Simulation summary

When BaInAs [P3m1] (on the lattice of SrInAs) is calculated with HSE06@PBE, the calculated direct band gap is 0.853 eV.
We ran r2SCAN+rVV10 on F2Ge [#19] and found that its cell length b is 5.104 Å and its crystal density is 4.114 g/cm³. Experiment gives it a = 4.682, b = 5.158, c = 8.312 Å (diffraction, on the paper's own axes) and a density of 3.64 g/cm³ (orthorhombic, 298 K).